Within DFT (PBEsol), K4S5Se in Cm is found to have a min. optical phonon freq. at Γ (imag. as negative) of 66.58 1/cm.
Within rSCAN, CsCl-type CoSi in Pm-3m (-2.25% biaxial strain in the (001) plane, other dimensions held) is found to have a net spin moment of 0.40 Bohr magnetons per atom.
AsGa5PSb3 in R3m was studied in r2SCAN meta-GGA, where its formation energy equals -0.27 eV/atom.
SSe5Sn2Zr in P3m1 (constrained to the TiSn2SSe5 lattice) was studied in HSE06 hybrid DFT, where its calculated E_gap equals 0.76 eV.
Within DFT (PBEsol), Sr2MgCu in Cmmm is found to have a mean atomic volume of 29.8 A^3/atom.
Ge2HfZr in P4/mmm was studied in optB88-vdW, where its density of states N(E) averaged over approximately EF ± 0.2 eV equals 0.232 states/eV per atom and its average band velocity magnitude at EF equals 4.275 10⁵ m/s.
Within MACE-MPA-0 (machine-learned potential), As4La3Y in Cmmm (constrained to the La3YSb4 lattice) is found to have a min. optical phonon freq. at Γ (imag. as negative) of 47.63 1/cm.
AgOS3VZn in P1 was studied in r2SCAN meta-GGA (remark: doubtful: this method may have relaxed the cell to another structure than the given one), where its average ε∞ equals 7.220.
Within DFT (PBEsol), CuIrTi in Cmcm (under an applied pressure of 2.5 GPa) is found to have a longest Cu–neighbour distance in the first coordination sphere of 3.200 Å and a (V − V0)/V0 of -1.200 %.
Within DFT-LDA, Al2GaN3 in P-3m1 is found to have a mean atomic volume of 8.5 A^3/atom.
Within DFT (PBEsol), N5Ta3TiV in P3m1 (remark: without LO-TO splitting) is found to have a highest-frequency Γ mode without LO–TO splitting of 645 1/cm.
Al5AsSb4 in Imm2 was studied in PET-MAD-S 1.6 (machine-learned potential) (remark: without LO-TO splitting), where its highest-frequency Γ mode without LO–TO splitting equals 339 1/cm.
Within DFT (PBEsol), CN3Zr4 in Pmmm is found to have a mean atomic volume of 12.0 A^3/atom.
Within HISS, MnNiPtSc in F-43m (constrained to the ScMnRhPt lattice) (remark: without LO-TO splitting) is found to have a highest-frequency Γ mode without LO–TO splitting of 268 1/cm.
Within r2SCAN meta-GGA, CNNb2W2 in I-4m2 is found to have a density of states N(E) averaged over approximately EF ± 0.2 eV of 0.371 states/eV per atom, a ħω_p (directional average) of 4.637 eV, an ab-plane unscreened plasma frequency of 4.877 eV, a bare c-axis plasma frequency ωp,c of 4.116 eV, a ρ0λ averaged over transport directions of 12.44 10⁻¹⁶ Ω m² and a basal-plane ρλ of 11.41 10⁻¹⁶ Ω m².
Within r2SCAN+SOC, Au2Cu3In in P-6m2 is found to have a density of states N(E) averaged over approximately EF ± 0.2 eV of 0.273 states/eV per atom.
Zr2TiGa in P4/mmm (on the lattice of Zr2TiSn) was studied in r2SCAN+D3(BJ)-ATM (remark: doubtful), where its average band velocity magnitude at EF equals 2.451 10⁵ m/s.
Within HSE12, InNSc2Y in P4/mmm (+1.5% strain along the [110] axis, no transverse cell relaxation) is found to have a min. optical phonon freq. at Γ (imag. as negative) of 113.1 1/cm.
Within r2SCAN meta-GGA, beta-N4Si3 in P6_3/m (uniaxial strain ∥ [0001]: -1%) is found to have a mean atomic volume of 10.3 A^3/atom. Measurements on unstrained N4Si3 (P63/m) find a volume of 10.40 Å³/atom (295 K, diffraction).
Within MACE-MPA-0 (machine-learned potential), CdIrSr2 in Cm (+2.25% biaxial strain in (001), no Poisson relaxation) is found to have a strain energy of 9.739 meV atom⁻¹ and a mean in-plane normal stress in the tension-positive convention of 1.808 GPa.
Within SCAN+rVV10, C2ClFLa2N4 in Pm is found to have a formation energy of -1.73 eV/atom.
Within HSE06 hybrid DFT, PbSi in Iba2 is found to have a mean atomic volume of 26.9 A^3/atom.
Within optPBE-vdW, F3NSr3 in Pm-3m is found to have a formation energy of -2.88 eV/atom.
Within r2SCAN meta-GGA, Bi2Ca2Sr in P-3m1 (remark: without LO-TO splitting) is found to have a highest-frequency Γ mode without LO–TO splitting of 179 1/cm.